{"compound": "AuInTe2 (gold indium telluride)", "space_group": "P1", "system": "+0.8% biaxial strain in the (001) plane", "method": "HSE06", "volume [Å³ per atom]": 33.7}
{"compound": "cubic Laves phase NbCr2", "system": "-0.8% uniaxial strain along [001]", "method": "HISS+SOC", "volume [Å³ per atom]": 13.4, "observed": "unstrained NbCr2 (Fd-3m): volume 14.13 Å³/atom (diffraction)"}